DFT results

Al4PAs2Sb [Pmm2], +1% uniaxial strain along [001]
functional: PBE+D3(BJ)
computed band gap: 0.89 eV

TlPO3 [No. 114]
functional: PBEsol
computed band gap: 3.32 eV

ScAlN2 [P3m1], on the lattice of AlGaN2
functional: GW (G0W0@PBEsol)
computed band gap: 4.36 eV

Ga2Al2PAs3 [P-4m2], +1% biaxial strain in the (001) plane, other dimensions held
functional: GW (G0W0@PBE)
computed band gap: 1.76 eV

fluorite-type CoSi2 [No. 225], at 12 gigapascals
functional: PBE
computed band gap: 0.00 eV

2H-CuInO2 [No. 194]
functional: rev-vdW-DF2
remark: doubtful: the gap is so narrow that the bands may be crossed or inverted
computed band gap: 0.11 eV

WMo3Te8 [No. 25], uniaxial strain ε = -1% along [100]
functional: PBE
computed band gap: 0.87 eV

TlFeO3 [No. 167]
functional: r2SCAN
computed band gap: 0.00 eV

SiZr2TiO8 [No. 25]
functional: HSE06
computed band gap: 3.85 eV

NbWAs2P2 [No. 8]
functional: PBEsol
computed band gap: 0.00 eV

Ta2O5 [No. 59]
functional: HSE06@PBE
computed band gap: 4.00 eV
measured: Ta2O5 (Amm2): band gap = 4.0 eV (powder, diffuse reflectance)

Ba3HfTi2O9 [No. 25], under biaxial strain of +2.4% in the (100) plane
functional: r2SCAN
computed band gap: 2.50 eV

CdZnSiO4 [No. 26], at 4 gigapascals
functional: PBE
computed band gap: 1.52 eV

BaCuGaH6 [F-43m]
functional: PBEsol
computed band gap: 0.00 eV

YNbO4 [P-421m]
functional: PW91
computed band gap: 2.43 eV
measured: YNbO4 (monoclinic fergusonite, C2/c): band gap = 4.56 eV (powder, 300 K, diffuse reflectance)

TaNb2C3 [Immm], -2% biaxial strain in the (001) plane
functional: PW91
computed band gap: 0.00 eV

RuNiSi4 [No. 166], at 2 gigapascals
functional: rVV10
computed band gap: 0.00 eV

W2SSe3 [No. 187], P-6m2 configuration, 15% heteroatomic pairs
functional: HSE06@PBE
computed band gap: 1.14 eV

Sc3AlN4 [No. 221]
functional: PBEsol
computed band gap: 0.35 eV

Ga5P4As [No. 160], uniaxial strain ε = -0.8% along [1-100]
functional: revPBE+D3(BJ)
computed band gap: 1.33 eV
measured: unstrained GaP0.8As0.2 (alloy, F-43m): band gap = 2.06 eV (polycrystal, indirect, photovoltaic and luminescence)

Pb2BiAsS6 [C2/m]
functional: PBE
computed band gap: 0.00 eV

FeCo3 [No. 65], under biaxial strain of +2.4% in the (001) plane
functional: LDA
computed band gap: 0.00 eV

Hf8C5 [No. 166]
functional: PBE
computed band gap: 0.00 eV

In2CuSn [No. 12]
functional: r2SCAN+D3(BJ)
computed band gap: 0.00 eV